Simulation summary

At the rVV10+SOC level, hexagonal Fe$_{3}$GeTe$_{2}$ (#194) shows a net magnetic moment of 1.0 μB/atom. When Fe3GeTe2 (P63/mmc) is measured, the saturation moment per atom is 0.7391 μB (2 K, vibrating-sample magnetometry).
According to HSE, trigonal Mg$_{2}$PbCl$_{6}$ (#162) (+3% (0001) biaxial strain, out-of-plane dimension fixed) (remark: doubtful) has a hole mass (harmonic mean over directions) of 0.934 m_e.
At the r²SCAN-L level, rhombohedral NaCu$_{3}$S$_{2}$ (#166) shows a density of states within about 0.2 eV of the Fermi level of 0.102 states/eV per atom.
According to HSE, Cs2CaCd2S4 (C2/m) has a calculated smallest direct gap of 2.992 eV and a hole mass (harmonic mean over directions) of 0.914 m_e.
At the GGA-PBEsol level, orthorhombic WMoRuCu (#25) (external pressure of 10 GPa) shows a calculated band gap of 0.0 eV.
According to r²SCAN, tetragonal Ni$_{6}$CuAgGa$_{4}$ (#139) (biaxial ε$_{∥}$ = +3%, (100) plane) has a volume of 12 Å³/atom.
According to mBEEF, MgAg2C2O6 (P-3) (remark: doubtful: it includes the strain energy of another functional's geometry) has a formation energy of -1.5 eV/atom.
At the r²SCAN+D4 level, hexagonal CaGaAsO (#186) (+0.75% [0001]/[1-100] shear strain) (remark: doubtful) shows a mean electron effective mass of 0.29 m_e.
According to HSE, Hf2ZrN2 (R3m) (at 10 GPa) has a density of states within about 0.2 eV of the Fermi level of 0.216 states/eV per atom.
At the rVV10 level, trigonal TaW$_{2}$S$_{2}$Se$_{4}$ (#156) (external pressure of 2 GPa) shows a volume of 21 Å³/atom.
According to r²SCAN, rhombohedral Sc$_{5}$InGaN$_{7}$ (#160) has a hole mass (harmonic mean over directions) of 0.511 m_e.
At the optB88-vdW level, monoclinic Ag$_{2}$AuGa$_{4}$ (#12) (remark: doubtful: it includes the strain energy of another functional's geometry) shows a formation energy of 0.0 eV/atom.
At the HSE level, cubic LiVRhTl (#216) shows a calculated smallest direct gap of 0.945 eV and a hole mass (harmonic mean over directions) of 0.443 m_e.
At the WC level, CdSr2O3 (C2/m) (remark: doubtful: it includes the strain energy of another functional's geometry) shows a formation energy of -2.2 eV/atom.
According to HSEsol, Bi2Se3 (P31c) has a calculated smallest direct gap of 1.226 eV. In the lab, Bi2Se3 (tetradymite, R-3m) shows a band gap of 0.27 eV (298 K).
According to optPBE-vdW, tetragonal Au$_{8}$In (#139) (-2.25% axial strain in the [110] direction) has a calculated band gap of 0.0 eV.